fct FePt by AM05 (remark: not the ground state) -> net magnetic moment μ 0.00 μB per atom; vs experimental value: net moment 1.7 μB/atom
LiEuBi [P63/mmc] by HSE -> net magnetic moment μ 2.33 μB per atom
Y2FeC2 [C2/m], spins alternating (100) planes by LDA -> net magnetic moment μ 0.00 μB per atom
intermetallic Sc3Co2Zn [P4/mmm] by HSE -> net magnetic moment μ 0.12 μB per atom
Co4Pd4Si3Ge [I4mm], on the lattice of Pd4Pt4Si3Ge by r²SCAN -> net magnetic moment μ 0.32 μB per atom
intermetallic PtCoCu6 [P4/mmm] by LDA -> net magnetic moment μ 0.17 μB per atom
intermetallic Ir4PtNi [Pm] by r2SCAN+rVV10 -> net magnetic moment μ 0.37 μB per atom
hexagonal FeGe by GGA-PBEsol -> net magnetic moment μ 0.64 μB per atom; vs experimental value: FeGe (cubic B20, P213): saturation moment per atom 0.5 μB
La2FeAlSe6 [Fm-3m] by GGA-PBEsol (remark: doubtful) -> net magnetic moment μ 0.24 μB per atom
titanium chromium aluminum carbide (TiCr2AlC2) [P6_3/mmc], at 10 GPa by OFR2 -> net magnetic moment μ 0.32 μB per atom
iron cobalt aluminum carbide (Fe2CoAlC) [P4/mmm], at 6 GPa by rev-vdW-DF2+SOC -> net magnetic moment μ 0.12 μB per atom
hafnium vanadium bromide (HfVBr6) [P-31m], spins parallel by LDA -> net magnetic moment μ 0.33 μB per atom